First-principles data

Calculations on Ge<sub>2</sub>Sb<sub>2</sub>Se<sub>2</sub>Te<sub>3</sub> [Cm] (+1.5% biaxial strain in the (001) plane) with MACE-MPA-0 (machine-learned potential) yield a volume of 31.6 Å³ per atom.
With SevenNet-l3i5 (machine-learned potential), we obtain for K4CdP2 [R-3m] a lowest optical phonon at the zone centre (negative if imaginary) of 55.44 cm⁻¹.
Calculations on Mo<sub>2</sub>TiSi<sub>2</sub>C<sub>5</sub> [R3m] with SevenNet-0 (machine-learned potential) (remark: without LO-TO splitting) yield a top optical phonon of 803 cm⁻¹.
With DFT-PBEsol, we obtain for Cu<sub>2</sub>Co [I4/mmm] (+2% biaxial strain in the (110) plane) a density of states within about 0.2 eV of the Fermi level of 0.793 states/eV per atom, a mean Fermi velocity of 3.606 10⁵ m/s, a spin polarisation near the Fermi level of -60.46 %, a largest spin moment on one atom of 1.615 μB, an energy relative to the unstrained cell of 2.730 meV/atom and a mean in-plane stress, positive in tension of 2.058 GPa.
Calculations on Sn<sub>2</sub>CuAu [Pnnm] (-2% uniaxial strain along [010]) with DFT-PBE yield a volume of 21.5 Å³ per atom.
Calculations on PbCdMg<sub>2</sub> [Pmm2] (-2% biaxial strain in the (100) plane) with DFT-PBE yield a lattice constant a of 3.427 Å, a lattice constant b of 5.237 Å, a lattice constant c of 5.288 Å, a density of 6.442 g/cm³, a mean distance to the nearest neighbour of 3.105 Å and a shortest distance from Cd to its first shell of neighbours of 3.073 Å.
Calculations on AlScN<sub>2</sub> [P3m1] (-3.6% uniaxial strain along [11-20], other dimensions held) with PET-OMAD-S (machine-learned potential) yield an energy relative to the unstrained cell of 13.73 meV/atom and a uniaxial stress, positive in tension of -10.32 GPa.
With SCAN, we obtain for Si<sub>3</sub>C<sub>2</sub>Ge [Cmc2<sub>1</sub>] (at 16 GPa) (remark: doubtful) a density of states within about 0.4 eV of the Fermi level of 0.198 states/eV per atom.
Calculations on LaScO3 [C2/m] (-1.5% biaxial strain in the (100) plane) with DFT (r2SCAN) yield a hole mass (harmonic mean over directions) of 1.669 m_e, an energy relative to the unstrained cell of 5.018 meV/atom and a mean in-plane stress, positive in tension of -3.167 GPa.
Calculations on CoFeRhSi [F-43m] with DFT (LDA) yield a volume of 11.4 Å³ per atom.
Calculations on Sn<sub>2</sub>Cu<sub>3</sub>Ag<sub>3</sub> [Pm] (+1.5% biaxial strain in the (001) plane) with PET-OMAD-S (machine-learned potential) yield a volume of 16.2 Å³ per atom.
Calculations on Co<sub>9</sub>NbTa<sub>2</sub> [P4/mmm] (+1.5% uniaxial strain along [110], other dimensions held) with DFT-PBE yield a density of states within about 0.4 eV of the Fermi level of 1.102 states/eV per atom, an energy relative to the unstrained cell of 3.522 meV/atom and a uniaxial stress, positive in tension of 6.386 GPa.
With PET-OMat-S (machine-learned potential), we obtain for Bi<sub>2</sub>AuAgBa<sub>2</sub> [P-6m2] (-2% uniaxial strain along [0001]) an energy relative to the unstrained cell of 1.270 meV/atom and a uniaxial stress, positive in tension of -0.560 GPa.
With DFT-PBE, we obtain for NiPtSi<sub>2</sub> [Pmc2<sub>1</sub>] (-1.5% biaxial strain in the (001) plane) a volume of 13.5 Å³ per atom.
Calculations on YNbO4 [Cmmm] (at 1.5 GPa) with PET-MAD-S 1.6 (machine-learned potential) yield a volume of 13.1 Å³ per atom. Experimentally, YNbO4 (C2/c) at ambient pressure has a volume of 12.36 Å³/atom (diffraction).
With DFT-PBEsol, we obtain for NiCo<sub>2</sub>CrB<sub>4</sub> [Pm] a density of 7.245 g/cm³, a mean distance to the nearest neighbour of 1.955 Å, a lattice constant a of 3.980 Å, a lattice constant b of 2.979 Å, a lattice constant c of 5.255 Å and a β of the conventional cell of 91.49 °.
Calculations on cubic calcium fluoride with HSE06@PBE yield a computed band gap of 9.20 eV. Experiment gives CaF2 (Fm-3m) a band gap of 12.0 eV (approximate value).
Calculations on rhombohedral KNbO3 [R3m] (+1% uniaxial strain along [11-20], other dimensions held) with DFT-PBE (remark: doubtful) yield a hole mass (harmonic mean over directions) of 1.679 m_e.
With hybrid DFT (HSE06), we obtain for TaPb<sub>2</sub>ScO<sub>6</sub> [Amm2] (+3.6% biaxial strain in the (010) plane) a computed smallest direct gap of 4.093 eV.
With PET-OMat-S (machine-learned potential), we obtain for MoWNb<sub>2</sub>O<sub>8</sub> [Pmmm] (remark: doubtful: it relaxed to a cell whose proportions differ from the given one's by over 8%) a lowest optical phonon at the zone centre (negative if imaginary) of -94.54 cm⁻¹.
With DFT (r2SCAN), we obtain for HfGeSi2O8 [Immm] (remark: doubtful) a computed band gap of 3.28 eV.
Calculations on WAg [Cmmm] with DFT-PBEsol yield a density of states within about 0.2 eV of the Fermi level of 0.666 states/eV per atom and a mean Fermi velocity of 5.763 10⁵ m/s.
With CHGNet 0.3.0 (machine-learned potential), we obtain for Cr<sub>4</sub>AlCuS<sub>8</sub> [F-43m] (-0.75% biaxial strain in the (001) plane) (remark: without LO-TO splitting) a top optical phonon of 325 cm⁻¹.
Calculations on WVN<sub>2</sub>Se<sub>2</sub> [P4/mmm] (-1.5% biaxial strain in the (001) plane) with PBE+D3(BJ) yield a strain normal to the (001) plane of 0.812 %.